At the PBEsol level, SnSi2CO8 (P-4m2) shows a calculated energy gap of 3.19 eV.

In experiments on unstrained NiCl2 (R-3m), the band gap is 4.7 eV (single crystal, 100 K, photoconductivity). According to HSEsol, CdCl2-type NiCl2 (R-3m) (-3% biaxial strain in the (0001) plane) has a calculated energy gap of 3.67 eV.